DFT results

| Formula | Symmetry | Case | Method | Remark | Result | experiment |
|---|---|---|---|---|---|---|
| AuCd5 | P21/m, #11 | - | PET-OMAD-S (machine-learned potential) | doubtful: it relaxed to a cell whose proportions differ from the given one's by over 8% | ΔEf -0.07 eV per atom | - |
| zeta′-Au5Sn | - | - | r²SCAN | - | a-axis length 5.132 Å; length of lattice vector c 14.53 Å; ρ_calc 16.59 g/cm³; average nearest-neighbor distance 2.932 Å | a = 5.092, c = 14.333 Å (diffraction), density = 17.08 g/cm³ (ζ', hcp) |
| delafossite AgAlO2 | R-3m, #166 | +0.75% uniaxial strain parallel to [11-20] | r²SCAN | doubtful | mh* (harmonic average over directions) 1.164 m_0 | - |
| MgZnPbMnO6 | R3 | - | B1WC | - | maximum site-projected spin moment 2.878 μ_B | - |
| UAuP2 | I4/mmm, #139 | - | r²SCAN | - | density of states within about 0.2 eV of the Fermi energy 1.416 states/eV per atom; spin polarisation near the Fermi level 67.95 % | - |
| Hf2RuAl3 | P63/mmc | - | r²SCAN | - | elastic tensor component C33 298.5 GPa; elastic tensor component C44 117.7 GPa; isotropic Poisson ratio (VRH) 0.238; polycrystalline longitudinal elastic wave velocity vl 5.662 km/s; aggregate shear-wave velocity VS 3.321 km/s; Debye temperature from elastic wave velocities 429.0 K | - |
| 15R-ZnS | - | +3% isotropic strain within the (0001) plane | PET-MAD-S 1.6 (machine-learned potential) | - | V/N 20.4 Å3/atom | unstrained ZnS (15-layer polytype, R3m): volume = 19.85 Å³/atom (diffraction) |
| AuAg2Sn2 | Pmma, #51 | - | r²SCAN | - | computed E_gap 0.00 eV | - |
| AgCu3Au3 | I4mm, #107 | - | MACE-MPA-0 (machine-learned potential) | - | lowest zone-centre optic mode frequency (negative when imaginary) 46.01 1/cm | - |
| SrAg2Se2 | C2/c, #15 | - | HSE06 | - | electron band mass 0.21 m_0 | - |
| Pd2CoSn | F-43m, #216 | - | BEEF-vdW | - | density of states within about 0.2 eV of the Fermi energy 1.111 states/eV per atom; Fermi velocity averaged over the Fermi surface 3.237 10⁵ m/s; spin polarisation near the Fermi level -61.57 %; maximum site-projected spin moment 1.426 μ_B | - |
| ScBr2I | C2/m, #12 | - | rev-vdW-DF2 | - | B0 16 GPa | - |
| C10H10Br2N2 | P-1, #2 | 1 GPa | rVV10 | - | electron band mass 2.06 m_0 | - |
| Ge3Cl8 | F-43c, #219 | - | rVV10 | - | V/N 29.1 Å3/atom | - |
| CuV2O6 | P-1, #2 | -1% uniaxial strain parallel to [001] | PBEsol+DMFT | - | largest screened d-shell local moment in the paramagnetic phase 0.802 μ_B; maximum instantaneous local moment of a d shell 0.932 μ_B | - |
| rhombohedral AgBiSe2 | R-3m | - | WC | - | energy at which optical absorption first reaches 10 per micrometre 1.254 eV; R at 589 nm 65.25 %; optical constant n at 589 nm 6.042; extinction coefficient at 589 nm 4.468; optical constant n at 193 nm 1.100; extinction coefficient at 193 nm 1.405 | - |
| CdFe2O4 | Imma, #74 | - | PBEsol | - | arithmetic mean of the Voigt and Reuss shear moduli 52.82 GPa; Hill Young's modulus EH 143.1 GPa; maximum site-projected spin moment 3.560 μ_B; isotropic Poisson ratio (VRH) 0.354; polycrystalline longitudinal elastic wave velocity vl 6.227 km/s; aggregate shear-wave velocity VS 2.959 km/s | - |
| Sr2Pd4As3Sb | P-4m2, #115 | - | SOGGA | - | density of states within about 0.2 eV of the Fermi energy 0.494 states/eV per atom | - |
| Co4Ag3 | R-3m, #166 | +0.75% uniaxial strain parallel to [11-20] | PBEsol | - | V/N 13.3 Å3/atom | - |
| B2GaAl2N5 | I-4m2, #119 | - | PBEsol | - | electron band mass 0.42 m_0 | - |
| C7H6N2 | P21 | - | sX-LDA | - | computed E_gap 3.91 eV | - |
| Ti2Re2S3Te5 | P3m1 | - | rVV10 | - | density of states within about 0.4 eV of the Fermi energy 0.736 states/eV per atom; spin polarisation near the Fermi level 6.64 % | - |
| ZrTiPt2Si2 | P-4m2 | - | HSE06 | - | a-axis length 4.220 Å; length of lattice vector c 5.965 Å; ρ_calc 9.150 g/cm³; average nearest-neighbor distance 2.570 Å | - |
| InS | Fm-3m, #225 | 1.5 GPa | MS-PBEl | - | V/N 22.3 Å3/atom | InS (Pnnm) at ambient pressure: volume = 23.29 Å³/atom (diffraction) |
| RuIr4Ni5 | P3m1, #156 | - | TM | - | magnetization M 0.26 μB/atom | - |
| W2MoPt | R-3m, #166 | - | r²SCAN | - | V/N 15.8 Å3/atom | - |
| Hf6SiGe5 | C2, #5 | - | PBEsol | - | density of states within about 0.4 eV of the Fermi energy 0.331 states/eV per atom | - |
| MgMnTeO6 | P312, #149 | 4 GPa | DD-r2SCANH | not the ground state | magnetization M 0.33 μB/atom | - |
| Ga3B4N4P3 | R3m, #160 | in the Al3B4N4P3 lattice | vdW-DF-cx | - | density of states within about 0.4 eV of the Fermi energy 0.101 states/eV per atom | - |
| Fe2CoPt2Ni3 | Pmmm, #47 | 4 GPa | PBEsol | - | magnetization M 1.28 μB/atom | - |
| Ca3Cr2O7 | I4/mmm, #139 | - | LDA | not the ground state; doubtful: it includes the strain energy of another functional's geometry | ΔEf -2.87 eV per atom | - |
| Sr2AuAsO6 | C2/m, #12 | +1.5% (010) biaxial strain, out-of-plane dimension fixed | HSE06 | - | electron band mass 2.69 m_0 | - |